Computed values

formula  symmetry  method  volume [Å³/atom]  experimental value
rhombohedral MgGe4Se5  R-3m, no. 166  r2SCAN+rVV10  21.8  -
monoclinic mercury(II) metavanadate  C2/m, no. 12  r2SCAN+rVV10  12.0  HgV2O6 (Pbca): volume = 11.69 Å³/atom (293 K, diffraction)
tetragonal Pd4CaBaSi4  P4/mmm, no. 123  r2SCAN  19.4  -
tetragonal SnInPt  P4/mbm, no. 127  r2SCAN  20.6  -
orthorhombic GaCo3Mn2  Cmmm, no. 65  r2SCAN  11.8  -
orthorhombic Hf3ScN  Pmn21, no. 31  r2SCAN  18.7  -
tetragonal Ta4Hf3Ba8O24  I4/mmm, no. 139  r2SCAN  14.6  -
Ca2Lu2Si2O9  P21/c  r2SCAN  13.1  -
monoclinic TaSb3O8  Pc, no. 7  r2SCAN  13.3  -
orthorhombic Ag2Sr2SeSF2  Pmma, no. 51  r2SCAN+rVV10  19.1  -
tetragonal Au2AgCu  P4/mmm, no. 123  r2SCAN  15.9  -
Th3P4-type trihafnium tetranitride  -  PBEsol  10.5  volume = 10.75 Å³/atom (diffraction)
K4IrCuSn9  P4/nmm  r2SCAN+rVV10  35.3  -
Ruddlesden–Popper Ti2Sr3O7  I4/mmm, no. 139  r2SCAN  12.9  volume = 12.92 Å³/atom (diffraction)
monoclinic PdZn10O12  C2/m, no. 12  HSE06  10.2  -
Ni13Pt11  P-3m1  r2SCAN  13.2  -
cubic Th2La2Ge3  I213, no. 199  r2SCAN  28.0  -
orthorhombic IrTaAs  Pnma, no. 62  r2SCAN  15.6  -
tetragonal Cu2ThSrGe2N2  P4mm, no. 99  PBEsol  15.9  -
rhombohedral Bi5Co4Zr4Y2K3Se2  R3m, no. 160  r2SCAN+rVV10  27.4  -
BaCaZrF8  C2/c  HSE06  13.6  -
tetragonal CuBi2LaO4Br2  I-4m2, no. 119  HSE06  19.4  -
K2C2O4·H2O  C2/c  r2SCAN  12.7  -
monoclinic Hf15CaC8N8  Pm, no. 6  LDA  11.7  -
ScGaO3  C2/m  r2SCAN+rVV10  11.7  -
tetragonal In2MgSiP4  I-42m, no. 121  r2SCAN+rVV10  23.0  -
monoclinic Hf2Lu3N4  C2/m, no. 12  r2SCAN  14.0  -
orthorhombic LuPrO3  Pnma, no. 62  r2SCAN+rVV10  14.4  -
rock-salt scandium(III) nitride  Fm-3m, no. 225  PBEsol  11.1  volume = 11.46 Å³/atom (diffraction)
cubic GaCu22Ca6  Fm-3m, no. 225  r2SCAN  15.5  -
In6AsP5  P3m1  r2SCAN+rVV10  25.9  -
trigonal Mo2SbAs3Te4  P3m1, no. 156  r2SCAN+rVV10  26.9  -